- D022 VNi3: DFT-LDA mean atomic volume 10 Å³ per atom; vs experiment: volume 11.31 Å³/atom (diffraction)
- Ge9Si (space group I-4m2): DFT (PBEsol) mean atomic volume 23 Å³ per atom
- HfZrTi2Ge4Si4 (space group C222), +0.75% strain applied along the [010] axis: r2SCAN meta-GGA mean atomic volume 16 Å³ per atom
- CdNiO2 (space group R-3m), +2.4% biaxial strain in the (0001) plane: PBE+U mean atomic volume 12 Å³ per atom
- Cu3SbSe4 (space group I-42m): DFT (PBE) mean atomic volume 23 Å³ per atom; vs experiment: volume 22.59 Å³/atom (diffraction)
- TiSiO4 (space group Cmmm): optB88-vdW mean atomic volume 9 Å³ per atom
- HfV2IrO8 (space group C2/m): DFT (PBE) mean atomic volume 11 Å³ per atom
- TiCrAlC (space group P63mc): DFT (PBE) mean atomic volume 12 Å³ per atom
- W3MoSe8 (space group Imm2), +0.8% equibiaxial strain in (010): GFN1-xTB (tight binding) mean atomic volume 19 Å³ per atom
- KLiTa2O6 (space group Pmm2), +1.6% strain applied along the [010] axis: DFT (PBE) mean atomic volume 13 Å³ per atom
- ZnMn3O7 (space group R-3), +1% equibiaxial strain in (0001): MACE-MPA-0 (machine-learned potential) mean atomic volume 12 Å³ per atom
- Sr2HfTiO6 (space group P4/mmm): DFT (PBEsol) mean atomic volume 13 Å³ per atom
- La2FeAlO6 (space group R-3), -3% equibiaxial strain in (0001): SevenNet-l3i5 (machine-learned potential) mean atomic volume 11 Å³ per atom
- B2 RhAl (space group Pm-3m): DFT (PBEsol) mean atomic volume 13 Å³ per atom
- HfTiSi4 (space group F222), at 2.5 GPa: DFT (PBE) mean atomic volume 15 Å³ per atom
- CoNi4Cu5 (space group P-6m2), external pressure of 5 GPa: PET-OMat-S (machine-learned potential) mean atomic volume 11 Å³ per atom
- Co2Cu (space group I4/mmm): EAM (force field) mean atomic volume 14 Å³ per atom
- wurtzite InN, +1% equibiaxial strain in (0001): DFT (PBE) mean atomic volume 16 Å³ per atom; vs experiment: unstrained InN (P63mc): volume 15.39 Å³/atom (diffraction)
- In5GaAl2N8 (space group Cm): CHGNet 0.3.0 (machine-learned potential) mean atomic volume 14 Å³ per atom
- Mo6BC3 (space group Amm2): r2SCAN+rVV10+SOC mean atomic volume 11 Å³ per atom
- SnMoS4 (space group P-6m2): PBE+D3(BJ) mean atomic volume 19 Å³ per atom
- Ge2BiSbTe5 (space group Cm): r2SCAN meta-GGA mean atomic volume 33 Å³ per atom
- TiO2 (anatase), -1.5% strain applied along the [001] axis: r2SCAN meta-GGA mean atomic volume 11 Å³ per atom; vs experiment: unstrained TiO2 (I41/amd): volume 11.37 Å³/atom (298 K, diffraction)
- GeCO4 (space group C2): MACE-MPA-0+D3(BJ) (machine-learned potential) mean atomic volume 14 Å³ per atom
- corundum-type Ti2O3 (space group R-3c), +1% uniaxial strain along [0001]: GFN1-xTB (tight binding) mean atomic volume 10 Å³ per atom; vs experiment: unstrained Ti2O3 (R-3c): volume 10.53 Å³/atom (diffraction)
- GaIn (space group R-3m): MS2 mean atomic volume 22 Å³ per atom
- SnGe2Sb2S6 (space group R3m): rev-vdW-DF2 mean atomic volume 23 Å³ per atom
- AlB2-type HfB2, -1.6% strain applied along the [0001] axis: SCAN mean atomic volume 10 Å³ per atom; vs experiment: unstrained HfB2 (P6/mmm): volume 9.90 Å³/atom (diffraction)
- GeSi3 (space group R3m), -2% equibiaxial strain in (0001): DFT (PBEsol) mean atomic volume 20 Å³ per atom
- B2 CoAl (space group Pm-3m): PET-OMat-S (machine-learned potential) mean atomic volume 12 Å³ per atom
- Mo3WS5Se3 (space group P3m1), +1.6% equibiaxial strain in (0001): MACE-MPA-0+D3(BJ) (machine-learned potential) mean atomic volume 19 Å³ per atom
- CuCoTiO4 (space group Imma), -1.5% biaxial strain in the (001) plane: PET-OMAD-S (machine-learned potential) mean atomic volume 10 Å³ per atom